According to r2SCAN+rVV10, Ni3CuRh6Ru6 [Fmm2, #42] has a volume of 13 Å³ per atom.

At the PBEsol level, Pt2Si [I4/mmm] (+3.6% biaxial strain in the (100) plane) shows a volume of 16 Å³ per atom. In experiments on unstrained Pt2Si (I4/mmm), the volume is 15.49 Å³/atom (diffraction).

At the MACE-MPA-0 (machine-learned potential) level, SnTi4SiC2 [P-6m2, #187] (+0.5% uniaxial strain along [11-20]) shows a volume of 14 Å³ per atom.

At the LDA level, Cu4IrTi [F-43m, #216] (-1.2% biaxial strain in the (001) plane) shows a volume of 12 Å³ per atom.

According to LDA, VCsI6 [F-43m, #216] has a volume of 37 Å³ per atom.

According to r2SCAN+rVV10, Ni3CoHf4Si4 [Pmm2, #25] has a volume of 16 Å³ per atom.

At the r2SCAN level, Ag4SiGeSe2Te4 [Cm, #8] shows a volume of 29 Å³ per atom.

According to r2SCAN+D3(BJ), Al6CuRu2 [C2/c, #15] (-1.5% uniaxial strain along [010]) has a volume of 16 Å³ per atom.

According to PET-MAD-S 1.6 (machine-learned potential), Mg4SSe2Te [I-42m, #121] has a volume of 27 Å³ per atom.

According to SevenNet-0 (machine-learned potential), Al4MoNb3 [Pmm2, #25] has a volume of 17 Å³ per atom.

At the PBEsol level, Co3RuGeSi3 [R3, #146] (-1% biaxial strain in the (0001) plane) shows a volume of 11 Å³ per atom.

At the HSE06 level, V2Ta2NiCo6 [P3m1, #156] shows a volume of 12 Å³ per atom.

According to PBEsol, Ru4Si3Ge [R3, #146] (-1.2% uniaxial strain along [1-100]) has a volume of 13 Å³ per atom.

At the r2SCAN level, CdSb2 [I4122, #98] shows a volume of 32 Å³ per atom.

According to PET-MAD-S 1.6 (machine-learned potential), AgBi3S5 [C2/m] (-1.5% biaxial strain in the (100) plane) has a volume of 25 Å³ per atom. As measured, unstrained AgBi3S5 (C2/m) has a volume of 24.56 Å³/atom (293 K, diffraction).

According to LDA, Ti6CO2 [P-31m] has a volume of 12 Å³ per atom.